As measured, Mo0.5W0.5S2 (alloy, P63/mmc) has an optical gap of 1.87 eV (1 layer, reflectance contrast at room temperature). We ran DFT (LDA) on a 2D slab of monoclinic ordered Mo0.5W0.5S2 (space group Cm) (layer count 2) and found that its calculated band gap is 1.14 eV.
When bulk SiO2 (quartz, P3121) is measured, the band gap is 9.0 eV (approximate). We ran DFT-PBE on the (001) surface of low cristobalite (silica) (film 5.3 angstroms in thickness) and found that its calculated band gap is 3.35 eV.
Experimentally, CrSBr (Pmmn) has a band gap of 1.54 eV (FeOCl-type layered, scanning tunnelling spectroscopy). When orthorhombic chromium sulfide bromide (space group Pmmn) is calculated with rev-vdW-DF2, the calculated band gap is 0.25 eV.
When MgI2O6 (space group P3) is calculated with HSEsol, the calculated band gap is 4.12 eV.